Computed values

Sn3NO4F3 [R3] by HSE -> mean atomic volume 18.5 Å³ per atom
TiIn [P4/mmm] by PET-OMat-S (machine-learned potential) -> mean atomic volume 19.5 Å³ per atom
K2CeCu2S4 [C2/m] by HSE -> mean atomic volume 22.6 Å³ per atom
Rh6ZnPt [Cmmm] by MACE-MPA-0 (machine-learned potential) -> mean atomic volume 14.3 Å³ per atom
MgLaZn2In [F222], I-4m2 order by MACE-MPA-0 (machine-learned potential) -> mean atomic volume 22.9 Å³ per atom
CaCu3O4 [Cmmm] by r²SCAN -> mean atomic volume 12.0 Å³ per atom
Pb2CdSn2S5 [R3m] by r²SCAN -> mean atomic volume 24.5 Å³ per atom
C4H3Cl2NS [P21/c], P = 6 GPa by rVV10 -> mean atomic volume 11.4 Å³ per atom [experimental value: C4H3Cl2NS (P21/c) at ambient pressure: volume = 15.05 Å³/atom (293 K, diffraction)]
NaErTe2 [R-3m] by GGA-PBEsol -> mean atomic volume 30.5 Å³ per atom
Pt2Ni2Ge3Si [Pm] by LDA -> mean atomic volume 14.2 Å³ per atom
Mg2GeSn3O6 [Cm] by MACE-MPA-0 (machine-learned potential) (remark: doubtful: it relaxed to a cell whose proportions differ from the given one's by over 8%) -> mean atomic volume 17.8 Å³ per atom
LuNiZn4 [F-43m] by r²SCAN -> mean atomic volume 15.1 Å³ per atom
MgCu5O6 [P4mm], P = 3 GPa by r²SCAN+rVV10 -> mean atomic volume 10.9 Å³ per atom
Ti2Se3 [R-3m] by r²SCAN+rVV10 -> mean atomic volume 20.5 Å³ per atom
PbB2ZrO6 [R-3] by MACE-MPA-0 (machine-learned potential) -> mean atomic volume 12.8 Å³ per atom
Ca2In3GaB4O14 [R3] by r²SCAN -> mean atomic volume 15.4 Å³ per atom